[rVV10] triclinic C₂₀H₁₇N₃O₃ (space group P1), at a pressure of 1.5 GPa: cell length a = 5.242 Å, b-axis lattice constant = 8.795 Å, lattice parameter c = 9.137 Å, theoretical density = 1.532 g cm⁻³, average nearest-neighbour interatomic distance = 1.145 Å, minimum first-shell distance around H = 1.061 Å; vs expt.: C20H17N3O3 (P1): a = 5.707, b = 8.886, c = 9.503 Å (single crystal, 293 K, single-crystal X-ray diffraction, on the paper's own axes)
[r2SCAN] Mo4IrRhCu2 (space group P4/mmm): cell length a = 3.716 Å, lattice parameter c = 8.186 Å, theoretical density = 11.84 g cm⁻³, average nearest-neighbour interatomic distance = 2.627 Å, minimum first-shell distance around Rh = 2.627 Å, maximum first-shell bond length around rhodium = 2.763 Å
[PBEsol] L10 PtMn (remark: doubtful: the run may have ended in a false, metastable or unconverged electronic or spin state): cell length a = 2.743 Å, lattice parameter c = 3.692 Å, theoretical density = 14.94 g cm⁻³; vs expt.: a = 2.83 Å (β', CuAu I type (L1_0), primitive tetragonal cell)
[HSE06] scheelite-type YVO₄, -3% strain applied along the [001] axis: cell length a = 5.061 Å, lattice parameter c = 10.87 Å, theoretical density = 4.864 g cm⁻³, average nearest-neighbour interatomic distance = 1.816 Å, minimum first-shell distance around Y = 2.336 Å, maximum first-shell bond length around yttrium = 2.371 Å; vs expt.: unstrained YVO4 (I41/a): a = 5.032, c = 11.233 Å (powder, synchrotron X-ray diffraction); unstrained YVO4 (zircon type, I41/amd): density 4.25 g/cm³ (synthetic)
[r2SCAN] cubic Sn (space group Pm3̄n): cell length a = 6.061 Å, theoretical density = 7.083 g cm⁻³, average nearest-neighbour interatomic distance = 3.120 Å; vs expt.: Sn (β (white, body-centred tetragonal), I41/amd): density 7.29 g/cm³
[PBEsol] orthorhombic Li₂SiO₃ (space group Cmc2₁), +1.2% strain applied along the [010] axis: cell length a = 9.366 Å, b-axis lattice constant = 5.447 Å, lattice parameter c = 4.652 Å, theoretical density = 2.518 g cm⁻³, average nearest-neighbour interatomic distance = 1.728 Å, minimum first-shell distance around O = 1.606 Å; vs expt.: Li2SiO3 (Cmc21): a = 9.36, b = 5.395, c = 4.675 Å (diffraction, on the paper's own axes); unstrained Li2SiO3 (Cmc21): density 2.52 g/cm³ (298 K)
[r2SCAN] tetragonal Pt-Sn compound Pt₅Sn₂ (space group P4/mmm), -1% strain applied along the [110] axis: cell length a = 4.001 Å, lattice parameter c = 7.649 Å, theoretical density = 16.45 g cm⁻³, average nearest-neighbour interatomic distance = 2.735 Å, minimum first-shell distance around Sn = 2.704 Å, maximum first-shell bond length around tin = 2.844 Å
[r2SCAN] orthorhombic In₃PAs₂ (space group Imm2), +0.8% (001) biaxial strain: cell length a = 4.307 Å, b-axis lattice constant = 12.92 Å, lattice parameter c = 5.983 Å, theoretical density = 5.241 g cm⁻³, average nearest-neighbour interatomic distance = 2.595 Å, minimum first-shell distance around P = 2.567 Å
[r2SCAN] tetragonal CaYPd₄Si₂P₂ (space group P4mm), +1% strain applied along the [110] axis: cell length a = 4.118 Å, lattice parameter c = 9.940 Å, theoretical density = 6.627 g cm⁻³, average nearest-neighbour interatomic distance = 2.483 Å, minimum first-shell distance around Ca = 3.072 Å, maximum first-shell bond length around calcium = 3.254 Å
[PBEsol] hexagonal Mn₃ZnC₂ (manganese zinc carbide) (space group P6₃/mmc), FM state: cell length a = 2.851 Å, lattice parameter c = 16.86 Å, theoretical density = 7.111 g cm⁻³, average nearest-neighbour interatomic distance = 2.042 Å
[r²SCAN+rVV10] monoclinic CoPtSe₄ (cobalt platinum selenide) (space group P2/m): cell length a = 5.007 Å, b-axis lattice constant = 3.624 Å, lattice parameter c = 6.299 Å, theoretical density = 8.280 g cm⁻³, average nearest-neighbour interatomic distance = 2.396 Å
[r²SCAN+D3(BJ)] rhombohedral Pt₃PdS₈ (platinum palladium sulfide) (space group R3̄m): cell length a = 7.044 Å, lattice parameter c = 16.42 Å, theoretical density = 6.695 g cm⁻³, average nearest-neighbour interatomic distance = 2.383 Å
[r2SCAN] orthorhombic Ta-W compound Ta₃W₁₃ (space group Amm2), at a pressure of 10 GPa: cell length a = 6.316 Å, b-axis lattice constant = 8.938 Å, lattice parameter c = 8.946 Å, theoretical density = 19.29 g cm⁻³, average nearest-neighbour interatomic distance = 2.723 Å, minimum first-shell distance around Ta = 2.732 Å
[r²SCAN+D3(BJ)] P4SO6 (space group P21/c), at 2 GPa: cell length a = 7.987 Å, b-axis lattice constant = 8.706 Å, lattice parameter c = 9.023 Å, theoretical density = 2.668 g cm⁻³, average nearest-neighbour interatomic distance = 1.644 Å, minimum first-shell distance around P = 1.589 Å
[r2SCAN] rhombohedral MgCo₂BiO₆ (magnesium cobalt bismuth oxide) (space group R3): cell length a = 5.180 Å, lattice parameter c = 13.00 Å, theoretical density = 7.375 g cm⁻³, average nearest-neighbour interatomic distance = 1.952 Å, minimum first-shell distance around Mg = 2.086 Å, maximum first-shell bond length around magnesium = 2.124 Å
[PBEsol] rhombohedral Co₄NiVS₈ (cobalt nickel vanadium sulfide) (space group R3m): cell length a = 6.696 Å, lattice parameter c = 15.34 Å, theoretical density = 5.032 g cm⁻³, average nearest-neighbour interatomic distance = 2.134 Å
[r2SCAN] tetragonal Ti-Ni-Cu compound TiNi₅Cu₂ (space group I4/mmm): cell length a = 3.597 Å, lattice parameter c = 13.79 Å, theoretical density = 8.719 g cm⁻³, average nearest-neighbour interatomic distance = 2.483 Å, minimum first-shell distance around Ti = 2.502 Å, maximum first-shell bond length around titanium = 2.543 Å
[r2SCAN] monoclinic In₃PAsSb (space group Pm): cell length a = 7.590 Å, b-axis lattice constant = 4.375 Å, lattice parameter c = 10.71 Å, theoretical density = 5.341 g cm⁻³, average nearest-neighbour interatomic distance = 2.625 Å, lattice parameter β (conventional cell) = 90.08 degrees
[r2SCAN] tetragonal Ca₄Cu₈SiGeAs₆ (space group I4̄2m): cell length a = 5.776 Å, lattice parameter c = 20.69 Å, theoretical density = 5.865 g cm⁻³, average nearest-neighbour interatomic distance = 2.558 Å
[PBEsol] orthorhombic WSnO₄: cell length a = 5.590 Å, b-axis lattice constant = 11.73 Å, lattice parameter c = 4.988 Å, theoretical density = 7.446 g cm⁻³, average nearest-neighbour interatomic distance = 1.908 Å; vs expt.: a = 5.627, b = 11.649, c = 4.997 Å (diffraction, on the paper's own axes)
[r²SCAN+D3(BJ)] trigonal ordered PtSe₁.₂Te₀.₈ (space group P3̄m1), +1.5% strain applied along the [11̄00] axis: cell length a = 3.910 Å, lattice parameter c = 25.40 Å, theoretical density = 9.771 g cm⁻³, average nearest-neighbour interatomic distance = 2.589 Å, minimum first-shell distance around Se = 2.546 Å, maximum first-shell bond length around selenium = 2.595 Å
[r²SCAN+D3(BJ)] rhombohedral CaS₂C₂O₆F₆ (space group R3̄), -2.4% (0001) biaxial strain (remark: doubtful: the pseudopotential, basis or grid may have caused an error): cell length a = 5.114 Å, lattice parameter c = 31.59 Å, theoretical density = 2.355 g cm⁻³; vs expt.: unstrained CaS2C2O6F6 (R-3): a = 5.605 Å (synchrotron X-ray powder diffraction)
[r2SCAN] orthorhombic Mg-Cd-Y-Cu compound Mg₂CdY₃Cu₃ (space group Amm2): cell length a = 3.946 Å, b-axis lattice constant = 12.90 Å, lattice parameter c = 7.444 Å, theoretical density = 5.421 g cm⁻³, average nearest-neighbour interatomic distance = 2.819 Å, minimum first-shell distance around Y = 2.979 Å
[r2SCAN] trigonal Pd₇Ni₂Sn₂Sb (palladium nickel tin antimonide) (space group P3̄m1), at a pressure of 8 GPa: cell length a = 4.374 Å, lattice parameter c = 10.76 Å, theoretical density = 11.38 g cm⁻³, average nearest-neighbour interatomic distance = 2.648 Å, minimum first-shell distance around Sn = 2.662 Å, maximum first-shell bond length around tin = 3.144 Å